formula & space group & method & mean atomic volume [Å^3/atom] & measured \\
\hline
GeSi2C2Sn & P3m1 & DFT-r2SCAN & 15.6 & - \\
Nb2O5 & Pmmn & SevenNet-0 (machine-learned potential) & 14.7 & Nb2O5 (C2/c): volume 11.91 Å³/atom (diffraction) \\
K2FCl & Pma2 & DFT-PBE & 28.2 & - \\
CuZnS4 & P21/c & DFT-r2SCAN & 16.8 & - \\
KNi2S2 & I4/mmm & PET-OMat-S (machine-learned potential) & 18.1 & volume 18.44 Å³/atom (diffraction) \\
PbGeO4 & Pmn21 & DFT (LDA) & 11.4 & - \\
TiNiSi4 & R-3m & DFT-PBE & 14.9 & - \\
InSbSe3 & R3m & PBE+D3(BJ) & 25.6 & - \\
BaSrPb2 & Pm & DFT-PBE & 40.0 & - \\
Al2NP & P3m1 & DFT-PBE & 15.3 & - \\
Al (aluminum) & - & DFT (LDA) & 15.8 & volume 16.41 Å³/atom (diffraction) \\
SnSi2 & I-4m2 & DFT-PBE & 25.2 & - \\
ZrSn2GeO8 & I-4 & rigid-ion Morse (force field) & 11.0 & - \\
NbTiO4 & P4/mmm & DFT-PBEsol & 9.6 & - \\
Ga2AlP3 & Imm2 & RPBE+D3 & 20.9 & - \\
icosahedral boron arsenide (B6As) & - & PET-OMat-S+D3(BJ) (machine-learned potential) & 9.1 & - \\